{"compound": "lanthanum thorium nitride (LaThN2)", "space_group": "R-3m", "method": "r²SCAN", "mean atomic volume [A^3/atom]": 17.9}
{"compound": "cobalt arsenate", "space_group": "P2_1/c", "method": "r2SCAN+U", "mean atomic volume [A^3/atom]": 12.0}
{"compound": "yttrium disulfide", "space_group": "C2/m", "method": "r2SCANh", "mean atomic volume [A^3/atom]": 22.9}
{"compound": "Hf5CuBi3", "space_group": "P63/mcm", "method": "r²SCAN", "mean atomic volume [A^3/atom]": 21.2}
{"compound": "calcium molybdenum boride (CaMoB3)", "space_group": "P2_1/m", "method": "r²SCAN", "mean atomic volume [A^3/atom]": 11.5}
{"compound": "sodium lanthanum ruthenium hydride (NaLaRuH6)", "space_group": "F-43m", "method": "r²SCAN", "mean atomic volume [A^3/atom]": 10.8}
{"compound": "aluminum titanium oxide (AlTi2O5)", "space_group": "Cmcm", "method": "r2SCAN+U", "mean atomic volume [A^3/atom]": 10.9}
{"compound": "c-boron arsenide", "method": "r2SCAN+rVV10", "mean atomic volume [A^3/atom]": 13.6, "lab value": "volume = 13.63 Å³/atom (diffraction)"}
{"compound": "hafnium silicide (Hf3Si2)", "space_group": "P4/mbm", "system": "spin-paired calculation", "method": "r²SCAN", "mean atomic volume [A^3/atom]": 17.9}
{"compound": "SrRh2H7", "space_group": "I4/mmm", "method": "r²SCAN", "mean atomic volume [A^3/atom]": 10.1}
{"compound": "copper cadmium gallium sulfide (CuCdGaS3)", "space_group": "Cm", "method": "HSE06+D3", "mean atomic volume [A^3/atom]": 20.1}
{"compound": "Co2Sc2O3Se2", "space_group": "Immm", "method": "r²SCAN", "mean atomic volume [A^3/atom]": 15.6}
{"compound": "Hf6InN", "space_group": "R-3", "method": "r²SCAN", "mean atomic volume [A^3/atom]": 19.6}
{"compound": "AlVO4", "space_group": "P-1", "method": "HSE", "mean atomic volume [A^3/atom]": 11.8}
{"compound": "CuMn2(PO4)2", "space_group": "P2_1/c", "method": "r2SCAN+U", "mean atomic volume [A^3/atom]": 12.0}
{"compound": "Ca-Zn compound CaZn", "space_group": "Cmcm", "method": "r²SCAN", "mean atomic volume [A^3/atom]": 26.1}
{"compound": "CuGeSiP3", "space_group": "Cm", "method": "r²SCAN", "mean atomic volume [A^3/atom]": 18.5}
{"compound": "thulium tantalum nitride (Tm5TaN6)", "space_group": "C2/m", "method": "r²SCAN", "mean atomic volume [A^3/atom]": 12.9}
{"compound": "Mn-Ir compound MnIr4", "space_group": "I4/m", "method": "r²SCAN", "mean atomic volume [A^3/atom]": 14.0}
{"compound": "Mg-Zr-Zn compound MgZr3Zn4", "space_group": "I4/mmm", "method": "r²SCAN", "mean atomic volume [A^3/atom]": 17.9}
{"compound": "magnesium iron titanium oxide (MgFeTi4O10)", "space_group": "Amm2", "method": "HSE", "mean atomic volume [A^3/atom]": 11.4}
{"compound": "YPtSb", "space_group": "F-43m", "method": "revTPSS", "mean atomic volume [A^3/atom]": 23.6, "lab value": "volume = 23.05 Å³/atom (diffraction)"}
{"compound": "ScFe2Si2", "space_group": "Pbcm", "method": "r²SCAN", "mean atomic volume [A^3/atom]": 13.2, "lab value": "volume = 13.44 Å³/atom (diffraction)"}
{"compound": "gallium vanadium oxide (GaV3O8)", "space_group": "Cm", "method": "PBE0", "mean atomic volume [A^3/atom]": 11.3}
{"compound": "titanium tantalum indium nitride (Ti3TaIn2N2)", "space_group": "P3m1", "method": "r²SCAN", "mean atomic volume [A^3/atom]": 14.5}
{"compound": "hafnium gallium nitride (Hf2GaN)", "space_group": "P6_3/mmc", "method": "r²SCAN", "mean atomic volume [A^3/atom]": 15.4}
{"compound": "Hf2ZrSi2", "space_group": "Pmc21", "method": "r²SCAN", "mean atomic volume [A^3/atom]": 18.2}
{"compound": "RaBiO2Br", "space_group": "Cmcm", "method": "r2SCAN+rVV10", "mean atomic volume [A^3/atom]": 24.0}
{"compound": "SrMo2O4", "space_group": "I41/amd", "method": "r2SCAN+U", "mean atomic volume [A^3/atom]": 14.5}
{"compound": "Zn5TeSe4", "space_group": "I-4m2", "method": "r2SCAN+rVV10", "mean atomic volume [A^3/atom]": 23.6}
{"compound": "magnesium copper arsenide (MgCuAs)", "space_group": "F-43m", "method": "r²SCAN", "mean atomic volume [A^3/atom]": 16.9, "lab value": "MgCuAs (P4/nmm): volume = 16.31 Å³/atom (diffraction)"}
{"compound": "ScCrTeO6", "space_group": "P321", "method": "HSE", "mean atomic volume [A^3/atom]": 11.1}